LAK predicts that WMo2CrN4 (tungsten molybdenum chromium nitride) [P-3m1] has a density of states within about 0.2 eV of the Fermi energy of 0.461 states/eV per atom.
PET-MAD-S 1.6 (machine-learned potential) gives tetragonal AGS a volume per atom of 21.5 Å³/atom. As measured, it has a volume of 21.15 Å³/atom (diffraction).
r²SCAN gives beta-Ni2P2Th a unit-cell parameter a of 4.107 Å, a c lattice constant of 8.957 Å, a theoretical density of 9.044 g/cm³, an avg. NN distance rNN of 2.454 Å, a shortest P–neighbor distance in the first coordination shell of 2.278 Å and a longest P–X distance (X = first-shell neighbor) of 2.351 Å. Experimentally, it has a = 4.085, c = 9.08 Å (Guinier X-ray powder diffraction).
PBEsol gives GeSi3 [P2_1/m] a volume per atom of 20.6 Å³/atom.
PBE predicts that Pb2TiSnO6 (lead titanium tin oxide) [Pmm2] has a ΔHf of -1.82 eV/atom.
r²SCAN gives niobium monophosphide [I4_1md] (remark: without LO-TO splitting) a maximum zone-center phonon frequency (no LO-TO splitting) of 389 cm-1. When NbP (I41md) is measured, the highest zone-centre phonon is 391 cm⁻¹ (single crystal, Raman at room temperature).
MS2 predicts that ZrMoS5 [Pm] has a calculated Eg of 0.00 eV.
PBEsol gives WMo3Te8 (tungsten molybdenum telluride) [Pmm2] (remark: doubtful) a hole effective mass mh* harmonically averaged over directions of 1.455 m₀.
PBE0@PBE predicts that Mo3S5Se3W [Pm] has a calculated Eg of 1.86 eV.
PBE+D3(BJ) gives SSeSn [P3m1] (on the lattice of GeSSe) an isotropic shear modulus μ (Hill approximation) of 33.13 GPa, a polycrystalline Young's modulus (Hill) of 86.33 GPa, a C12 of 63.56 GPa, a C13 of 34.79 GPa and a C33 of 83.34 GPa.
PET-OMat-S (machine-learned potential) predicts that FeNiSi4 (iron nickel silicide) [P4/mmm] has a ΔHf of -0.36 eV/atom.
HSE06@PBE predicts that Ba2ZnS3 (barium zinc sulfide) [Pnma] (-1.5% biaxial strain in the (001) plane) has a calculated Eg (direct) of 2.998 eV. When unstrained Ba2ZnS3 (Pnma) is measured, the band gap is 3.18 eV (powder, optical absorption spectrum).
r²SCAN gives ReCrO4 (rhenium chromium oxide) [C2/m] a highest spin moment of any atom of 2.780 Bohr magnetons. In experiments on it, the ordered moment is 1.91 μB (for Cr, 2 K, neutron powder diffraction).
r²SCAN gives 3R-silver chromium dioxide (remark: without LO-TO splitting) a maximum zone-center phonon frequency (no LO-TO splitting) of 638 cm-1.
MACE-MPA-0 (machine-learned potential) predicts that Zn4SnS6 (zinc tin sulfide) [Cc] has a B0 of 40 GPa.
SCAN predicts that jadeite (AlNaO6Si2) (remark: doubtful: it includes the strain energy of another functional's geometry) has a ΔHf of -3.08 eV/atom. Experimentally, AlNaO6Si2 (C2/c) has a formation enthalpy of -3032.8 kJ/mol (jadeite, 298 K).
rSCAN predicts that SrAl2HfO6 (strontium aluminum hafnium oxide) [P-3m1] (remark: doubtful: it includes the strain energy of another functional's geometry) has a ΔHf of -3.28 eV/atom.
r²SCAN predicts that Cs2MnO7P2 [Cc] has a highest spin moment of any atom of 4.550 Bohr magnetons.
LDA predicts that PTe3Ti [R-3] has a calculated Eg of 0.00 eV.
PBE+D3(BJ) predicts that ZrTiSe4 [P-3m1] has a B0 of 39 GPa.
PBEsol predicts that a freestanding sheet of HfS4Se2Sn2 (+2.4% biaxial strain in its plane) (remark: doubtful) has an E_vac − E_VBM of 6.57 eV.
PBE+D3(BJ) gives CaSe2 (calcium selenide) [I4/mmm] (remark: without LO-TO splitting) a maximum zone-center phonon frequency (no LO-TO splitting) of 249 cm-1.
PBEsol gives beta-tungsten silicide (-2% biaxial strain in the (11-20) plane) a volume per atom of 12.9 Å³/atom. As measured, unstrained WSi2 (I4/mmm) has a volume of 13.48 Å³/atom (diffraction).
PBE predicts that In2SbP [P-4m2] has a ΔHf of -0.13 eV/atom.